CoMgO2 in P3m1 was studied in DFT-PBE (remark: not the ground state), where its cell volume per atom equals 12.0 Å³ per atom.
Within DFT-PBE, YScIn2N4 in Pmmm (Pmm2 order with 62% unlike pairs) is found to have a cell volume per atom of 13.2 Å³ per atom.
Within MACE-MPA-0 (machine-learned potential), ordered Hf0.2Zr0.8N in I4/m (ε_biax = +2.4% in the (100) plane) is found to have a cell volume per atom of 12.5 Å³ per atom.
SeSn3Te2 in P-3m1 was studied in PET-OMAD-S (machine-learned potential), where its cell volume per atom equals 29.3 Å³ per atom.
Fe3Co4 in R-3m (+0.8% uniaxial strain along [11-20]) was studied in SevenNet-0 (machine-learned potential), where its cell volume per atom equals 11.3 Å³ per atom.
Within DFT-PBE, CoNiPt2Si4 in Pm (ε_biax = +1% in the (001) plane) is found to have a cell volume per atom of 13.8 Å³ per atom.
Ge2SnTe3 in P3m1 was studied in DFT (LDA), where its cell volume per atom equals 27.7 Å³ per atom.
B1 cadmium monoxide was studied in r2SCAN+rVV10, where its cell volume per atom equals 13.0 Å³ per atom. As measured, it has a volume of 12.95 Å³/atom (diffraction).
Within DFT (r2SCAN), ordered Sn0.0625Si0.25Ge0.6875 in Pm (ε_biax = +2% in the (010) plane) is found to have a cell volume per atom of 23.5 Å³ per atom.
CaOsO2Se in P4/mmm (at 6 GPa) was studied in DFT-PBE, where its cell volume per atom equals 15.9 Å³ per atom.
Within DFT-PBEsol, Al2Ge3N8Zn3 in Cmm2 (ε_biax = +2.25% in the (001) plane) is found to have a cell volume per atom of 11.4 Å³ per atom.
O5SnW in I4mm (at a pressure of 6 GPa) was studied in DFT-PBE, where its cell volume per atom equals 18.1 Å³ per atom.
Pb2Se3Zn in P3m1 was studied in DFT-PBEsol, where its cell volume per atom equals 31.3 Å³ per atom.
RuCo3Si8 in R-3m (at 4 GPa) was studied in DFT (LDA), where its cell volume per atom equals 12.6 Å³ per atom.
rutile titanium(IV) oxide was studied in DFT-PBE, where its cell volume per atom equals 10.7 Å³ per atom. As measured, it has a volume of 10.41 Å³/atom (diffraction).
Within DFT-PBEsol, Y3Ru in Pnma (-3% biaxial strain in the (001) plane) is found to have a cell volume per atom of 24.8 Å³ per atom.